DFT results

At the HSE06 level, BaHfN2 (P4/nmm) shows a calculated direct gap Eg^dir of 2.28 eV. Experimentally, BaHfN2 (P4/nmm) has a smallest direct gap of 2.18 eV (298 K, diffuse reflectance). According to r2SCAN, structure 293294 of GaAs in the −2 charge state after incorporation of 1 As, 1 Zn and 1 H and removal of 2 Ga has a ΔE vs. initial structure of -1.15 eV. At the PBE level, H2N–Si(NH)–Si–H dimers at +1.5% strain shows a strain and steric energy penalty of 0.93 eV per dimer. According to VASP (HSE06, coarse mesh), strained AlIn3Sb4 with ε = +1.6% has a radiative B coefficient of 1.17 10⁻¹⁰ cm³/s, a log10 of the direct Auger recombination coefficient for electrons of -28.42 cm⁶/s and an intervalley separation from Γ to the lowest X or L valley of 0.416 eV. At the r2SCAN+rVV10 level, cubic spinel ZnAl2S4 shows a net magnetization of 0.0 Bohr magnetons per atom. According to our DFT code (r2SCAN), a 4H-SiC crystal grown at 1850 °C (anion share 1) with Al incorporated at 10^18.4 cm⁻³ (remark: in holes, at the solubility limit) has a log10 of the maximum achievable doping in cm⁻³ of 20.26. At the r2SCAN+rVV10 level, LiBaF3 (Pm-3m, cubic) shows a ρ_calc of 5.38 g cm⁻³, a decomposition energy (negative if stable) of -38 meV atom⁻¹ and an atomization energy per atom of 5.15 eV atom⁻¹. When it is measured, the density is 5.2 g/cm³. According to r2SCAN, Sr2ZnBeO4 (I-4, tetragonal) has a net magnetization of 0.0 Bohr magnetons per atom. At the r2SCAN level, Si: silicon with 2 O and 2 P added, and 2 Si removed, in charge state +1, structure aa85f3 shows a ΔE vs. initial structure of -0.26 eV. At the r2SCAN level, SrSiF6 (R-3, rhombohedral) shows a net magnetization of 0.0 Bohr magnetons per atom. At the r2SCAN+rVV10 level, CsZn2AlS4 (Ima2) (no spin) shows a calculated direct gap Eg^dir of 3.84 eV. According to r2SCAN, Re5Ga4Si6 (P4/n, tetragonal) has an E_f of -0.3 eV atom⁻¹. According to VASP (PBEsol with hybrid band edges), WS2 doped with carbon to 10^17 atoms/cm³ and grown at a temperature of 900 °C (anion share 1) (remark: an upper limit) has a log₁₀ of the charge carried by compensating defects in e per cm³ of 12. According to r2SCAN+rVV10, LiNbO3-type PbZnO3 (R3c, rhombohedral) has a net magnetization of 0.0 Bohr magnetons per atom. At the DFT code (r2SCAN) level, a crystal of MoTe2 grown at anion share 0.5 and a temperature of 800 °C, with niobium doping of 10^20.32 per cm³ shows a log₁₀(p/cm⁻³) of 20.32, an acceptor transition level relative to the VBM of 0.0649 eV, a log10 of the solid solubility limit in atoms/cm³ of 21.07 and a supersaturation expressed as a chemical potential difference of -0.342 eV. At the r2SCAN level, BiCuS2 (Pnma, orthorhombic) shows a net magnetization of 0.0 Bohr magnetons per atom. At the r2SCAN level, CaSnSe2 (R-3m, rhombohedral) shows a net magnetization of 0.0 Bohr magnetons per atom. At the VASP (PBE, half hole) level, the H2P-Si(O)(O)-Si-H dimer structure (ε = +0.5%) shows a ΔEB(O 1s) of -0.79 eV and a ΔBE(Si 2p, left atom) of 2.32 eV. According to VASP (PBEsol, Makov-Payne), the C impurity in Al16Ga32N48 strained by +0.1% has a depth of the transition level between the +1 and −1 charge states of -0.457 eV, a U (correlation energy) of 0.991 eV and an optical ionization energy E_opt of 0.556 eV. At the r2SCAN level, Ce2Ni7RhP (Amm2, orthorhombic) shows an E_f of -0.5 eV atom⁻¹. At the r2SCAN level, TiNiSi-type YbPdSb shows a mean atomic volume of 22 Å³ per atom. In experiments on YbPdSb (Pnma), the volume is 21.76 Å³/atom (diffraction). At the HSE06+D3 level, YOI (P4/nmm, tetragonal) shows a calculated E_gap of 4.4 eV. At the r2SCAN+rVV10 level, Al2TeSe2 (Cmc21, orthorhombic) shows a net magnetization of 0.0 Bohr magnetons per atom. At the r2SCAN+rVV10 level, MgSeO3 (R-3) shows a net magnetization of 0.0 Bohr magnetons per atom. At the r2SCAN level, La2CuSi2 (Cmcm, orthorhombic) shows a mean atomic volume of 23 Å³ per atom. According to r2SCAN, RaPtSi (P21/c, monoclinic) has a net magnetization of 0.0 Bohr magnetons per atom. According to r2SCAN, PrCo2Ga5 (Immm, orthorhombic) has a ρ_calc of 7.59 g cm⁻³ and an electronic density of states at the Fermi level N(EF) of 0.50 per eV per atom. At the HSE06 level, Ag2ZnI4 (Fd-3m) shows a calculated direct gap Eg^dir of 2.19 eV. At the r2SCAN level, CsThAu4 (R3m) shows a net magnetization of 0.0 Bohr magnetons per atom. According to PBE surface energies in the Wulff construction, TiN (B1) at N richness 0.5 has a {100} facet fraction of 100 %. According to r2SCAN, Ca2TiSnO6 (P21/c, monoclinic) has an E_f of -3.0 eV atom⁻¹. According to r2SCAN+rVV10, the (001) Ba3BiBO3 surface (P-421m, tetragonal) has an E_surf of 0.5 J m⁻².